Simulation summary

Calculations on Ti5CN4 (R-3m) with r²SCAN yield an atomic volume of 10 Å^3/atom.
Calculations on glaserite-type V2ScK3O8 with GGA-PBEsol yield an atomic volume of 15 Å^3/atom. In experiments on it, the volume is 15.36 Å³/atom (293 K, diffraction).
With r2SCAN+rVV10, we obtain for tetragonal ordered Mg0.25Hg0.5Cd0.25Se (I-42m) an atomic volume of 28 Å^3/atom.
With r2SCAN+rVV10, we obtain for rhombohedral YbPSe3 (R-3) an atomic volume of 26 Å^3/atom.